First-principles data

r2SCAN run on AsPd5Pt (#123), -1.5% biaxial strain in the (001) plane finished: unit-cell edge length a = 3.900 Å, lattice constant c = 7.145 Å, mass per unit volume = 12.26 g/cm3, ⟨dNN⟩ = 2.555 Å, shortest As–neighbor distance in the first coordination shell = 2.474 Å, longest As–neighbour distance in the first coordination sphere = 2.474 Å
r2SCAN run on HgRhSi2 (P4/nmm) finished: electronic DOS in a window of about ±0.2 eV centered on the Fermi energy = 0.278 states/eV per atom
r2SCAN run on O7Sr2Ta2 (#36) finished: me* = 0.74 m₀
MACE-MPA-0 (machine-learned potential) run on BaIrO6Pt (#149), -0.5% biaxial strain in the (0001) plane finished: strain energy per atom = 0.430 meV/atom, avg. in-plane stress (+ = tension) = -0.867 GPa
r2SCAN run on Al3CuTi2W10 (#42), +4.5% biaxial strain in the (001) plane, other dimensions held finished: ⟨dNN⟩ = 2.596 Å, shortest Cu–neighbor distance in the first coordination shell = 2.757 Å, longest Cu–neighbour distance in the first coordination sphere = 2.882 Å
PBEsol run on Ba2HfOS3 (Immm) finished: hole eff. mass (directional harmonic avg.) = 0.597 m₀, Voigt–Reuss–Hill shear modulus = 38.27 GPa, polycrystalline Young's modulus (Hill) = 98.46 GPa, isotropic Poisson ratio (VRH) = 0.286, aggregate compressional wave velocity VP = 4.723 km s⁻¹
PET-OMAD-S (machine-learned potential) run on Ag12In3Sn (#229) finished: formation energy from the elements = -0.05 eV/atom
PBEsol run on B4GaMg (#191) finished: electronic DOS in a window of about ±0.2 eV centered on the Fermi energy = 0.159 states/eV per atom
HSE06 run on Al2La4O (#139), on the lattice of La4In2O finished: electronic DOS in a window of about ±0.2 eV centered on the Fermi energy = 0.435 states/eV per atom, Voigt–Reuss–Hill shear modulus = 28.44 GPa, polycrystalline Young's modulus (Hill) = 71.14 GPa, elastic stiffness coefficient c11 = 103.3 GPa, elastic stiffness coefficient c12 = 32.66 GPa, elastic stiffness coefficient c13 = 25.04 GPa
SOGGA run on F6Na2Te (#162), P-31m order with 33% unlike pairs finished: E_onset (α = 10 μm⁻¹) = 2.273 eV, reflectivity at 589 nm = 21.31 %, index of refraction n for 589 nm light = 2.713, absorption index k at 589 nm = 0.060, index of refraction n for 193 nm light = 1.443, absorption index k at 193 nm = 1.286
r2SCAN run on Co3IrMoNi3 (#115) (remark: doubtful) finished: minimum optical phonon frequency ω_min at the Γ point (imaginary modes negative) = 127.8 cm⁻¹
r2SCAN+rVV10 run on CdS4Sn3 (#215) (remark: doubtful: the gap is so narrow that the bands may be inverted) finished: me* = 0.34 m₀
PET-OMat-S (machine-learned potential) run on NbTa8 (#139) finished: bulk modulus = 186 GPa
HSE06 run on C26H18N4Ni (#36), at 3 GPa finished: me* = 1.55 m₀
rVV10 run on C34H42N6NiS4 (#2), at 1 GPa (remark: doubtful: the cell isn't fully relaxed) finished: average volume per atom = 9.3 Å^3/atom [measured: C34H42N6NiS4 (P-1) at ambient pressure: volume = 10.96 Å³/atom (296 K, diffraction)]
r2SCAN+SOC run on Ir5RuSi4Ta2 (#139) finished: formation energy from the elements = -0.60 eV/atom